First-principles data

| compound | space group | system | observed | functional | remark | result |
|---|---|---|---|---|---|---|
| hexagonal Hf₂TeSe | P-6m2 | - | - | r2SCAN meta-GGA | doubtful | average volume per atom 21 A^3/atom |
| monoclinic Mg₆Zn₄Se₂TeS₇ | Pm | - | - | B3LYP | - | calculated Eg^dir 2.336 eV |
| tetragonal Sc₃Pd₂Hg | P4/mmm | using the Sc₃Cu₂Hg cell parameters | - | DFT (PBEsol) | doubtful | electronic density of states near the Fermi level (within about 0.2 eV) 0.825 states/eV per atom |
| SrGa2 | P6/mmm | - | - | PBEsol+D3(BJ) | - | average volume per atom 24 A^3/atom |
| monoclinic PbSn₄HgSe₆ | P2/m | - | - | DFT (PBEsol) | - | average volume per atom 26 A^3/atom |
| cubic Tl₂SnCl₆ | Fm-3m | - | volume = 27.53 Å³/atom (diffraction) | DFT (PBEsol) | - | average volume per atom 27 A^3/atom |
| hexagonal FeCo₆Ge | P-6m2 | - | - | PET-OMat-S (machine-learned potential) | - | lowest optical-branch frequency at the BZ center (negative for an imaginary mode) 126.7 1/cm |
| tetragonal UGeSe | I4/mmm | - | ordered moment = 0.3 μB (UGeTe type, for U) | DFT-LDA | - | electronic density of states near the Fermi level (within about 0.2 eV) 1.733 states/eV per atom; spin polarisation near the Fermi level 65.08 %; maximum site-projected spin moment 1.453 μB |
| stannite Cu2ZnGeS4 | I-42m | - | - | PET-OMat-S (machine-learned potential) | - | E_form -0.5 eV per atom |
| hexagonal YScCO | P6₃mc | - | - | ωB97X | - | calculated Eg^dir 6.785 eV; 50th-percentile optical transition energy 10.91 eV |
| Rh5PtNi4 | P3m1 | -1.2% uniaxial strain along [0001] | - | HSE06 hybrid DFT | doubtful | uniaxial stress (+ tensile, − compressive) -2.576 GPa |
| tetragonal YZr₄O₁₀ | I4/m | +1.5% shear, axes [110] and [001] | - | r2SCAN meta-GGA | - | electronic density of states near the Fermi level (within about 0.4 eV) 0.515 states/eV per atom; strain energy Es 0.542 meV/atom; shear stress 1.005 GPa |
| rhombohedral Nb₂PtCo₃ | R-3m | +1% uniaxial deformation along [1-100] | - | r2SCAN meta-GGA | - | average Poisson strain -0.294 % |
| ZrNbPd12Sb2 | I4/mmm | +1.6% uniaxial strain along [100] | - | DFT (PBEsol) | - | average volume per atom 16 A^3/atom |
| monoclinic Ge₂TeSe₆ | C2/m | biaxially strained by +1.6% in the (010) plane | - | OFR2 | - | electronic density of states near the Fermi level (within about 0.2 eV) 0.155 states/eV per atom |
| trigonal SrPbMgH₆ | P3m1 | +3.6% shear, axes [0001] and [1-100] | - | optB86b-vdW | - | strong-absorption edge at α = 10 × 10⁴ cm⁻¹ 2.870 eV; 589 nm reflectivity 26.62 %; n(589 nm) 3.132; optical extinction coefficient at a wavelength of 589 nm 0.005; n(193 nm) 1.492; optical extinction coefficient at a wavelength of 193 nm 1.714 |
| tetragonal Pd₈Ag | I4/mmm | - | - | SevenNet-l3i5 (machine-learned potential) | - | average volume per atom 16 A^3/atom |
| VSn3S3Se5 | Pm | - | - | rev-vdW-DF2 | - | net spin moment 0.1 Bohr magnetons per atom |
| monoclinic ZrNbSe₄ | P2/m | -3% uniaxial deformation along [001] | - | r2SCAN+rVV10 | - | maximum distance from Zr to its first-shell neighbors 2.671 Å; average Poisson strain 0.612 % |
| orthorhombic Cu₂BiSbS₂F₄ | Amm2 | - | - | HSE06 hybrid DFT | - | calculated band gap 3.0 eV |
| trigonal Sc₂CuGeO₅ | P3m1 | - | - | revTPSS | doubtful: it includes the strain energy of another functional's geometry | E_form -2.1 eV per atom |
| orthorhombic Ag₂InAsS₄ | Aem2 | - | - | M06-SX | doubtful: it includes the strain energy of another functional's geometry | energy relative to the ordered I-4 structure -83.53 meV/atom |
| orthorhombic Pt₅Cu₂Al₇ | Cmmm | -2.4% (001) biaxial strain, out-of-plane dimension fixed | - | SOGGA | doubtful | strain energy Es 21.70 meV/atom |
| C5H5NTe3 | P-1 | - | - | r2SCAN+D3(BJ) | without LO-TO splitting | top zone-centre optical mode 3122 1/cm |
| FeCoSi | P63/mmc | - | - | r2SCAN meta-GGA | doubtful | average volume per atom 11 A^3/atom |
| rhombohedral Y₂CoWO₆ | R-3 | ferromagnetic configuration | - | HSE06 hybrid DFT | - | net spin moment 0.3 Bohr magnetons per atom |
| Zn6S2Te3Se | P1 | at 4 GPa | - | HSE06 hybrid DFT | - | average volume per atom 23 A^3/atom |
| cubic Hf₃AuN | Pm-3m | biaxially strained by +1% in the (110) plane | - | DFT (PBEsol) | - | calculated band gap 0.0 eV |
| orthorhombic Ti₂Rh₂Co₂ZnAl | Imma | - | - | DFT-LDA | doubtful: it includes the strain energy of another functional's geometry | E_form -0.7 eV per atom |
| monoclinic Cu₂In | C2/m | - | - | MACE-MPA-0 (machine-learned potential) | - | average volume per atom 16 A^3/atom |
| tetragonal Sn₅Si₃ | P-4m2 | - | - | DFT-LDA | - | electronic density of states near the Fermi level (within about 0.2 eV) 0.135 states/eV per atom |
| Sr4Cd5La | P4/mmm | - | - | SOGGA | - | electronic density of states near the Fermi level (within about 0.2 eV) 0.756 states/eV per atom |